First-principles data

With AM05, we obtain for H(Si) in 2H-silicon carbide (P6₃mc) (substituted fraction x = 1/24) a computed largest gap near EF of 1.496 eV and a computed electronic gap between occupied and empty levels of 0.000 eV. In experiments on undoped SiC (2H, P63mc), the band gap is 3.3 eV. With r²SCAN+rVV10, we obtain for the (112̄0) surface of LiInSe₂ (lithium indium diselenide) (R3̄m) (thickness t = 11.7 Å) an ionization energy of 5.61 eV. Calculations on a (110)-oriented intermetallic BaCaAu₂ surface (Fm3̄m) (thickness t = 8.0 Å) with r2SCAN yield a surface energy γ of 0.51 J/m2. Calculations on the (11-20) surface of ScAuIn (P63/mmc) (9.5 Å film) with HSE06 yield a computed energy band gap of 0.00 eV. Calculations on the (10-10) surface of FePt5 (P-62m) (16.5 Å film) with HSE06 yield a net magnetic moment μ of 0.96 μB per atom. Calculations on a neutral Ni vacancy (site 1 of 2) in RhCo2Ni3Al6 (P4/mmm) (48-atom cell) with r2SCAN yield a mean outward NN displacement Δr around the defect of -0.058 Å and a maximum host-atom displacement of 0.073 Å. With HSEsol, we obtain for the (110) surface of barium calcium zinc arsenide (BaCaZnAs₂) (Cmc2₁) (thickness t = 4.2 Å) a CBM depth below vacuum of 1.84 eV. With TM, we obtain for a neutral Li-on-Mo antisite in layered LiMoO2 (R-3m) (28-atom cell, from the pure elements) (remark: doubtful: it includes the strain energy of another functional's geometry) a formation energy of -2.46 eV. Calculations on L10 NiFe with PBEsol yield a near-Fermi-level density of states (DOS, window half-width ≈ 0.4 eV) of 0.839 states/eV per atom, a spin polarization P close to the Fermi level of -20.22 % and a largest single-site spin moment (m_max) of 2.572 μ_B. Experiment gives NiFe (alloy, Fm-3m) an ordered moment of 2.6 μB (for Fe, neutron diffuse scattering). With TM, we obtain for neutral Vac(Ca) in calcium indium antimonide (Ca₄InSb) (P4/mmm) (24-site supercell) a near-Fermi-level density of states (DOS, window half-width ≈ 0.4 eV) of 0.529 states/eV per atom. With LDA, we obtain for Bi₂Sb₂Ga₂Te₉ (C2/m) (remark: doubtful: the average over energy may be far from the value at the Fermi level itself, and can even change the other way) a near-Fermi-level density of states (DOS, window half-width ≈ 0.4 eV) of 0.317 states/eV per atom. Calculations on LaYPdCu (F-43m) with r²SCAN+SOC yield a near-Fermi-level density of states (DOS, window half-width ≈ 0.2 eV) of 0.728 states/eV per atom.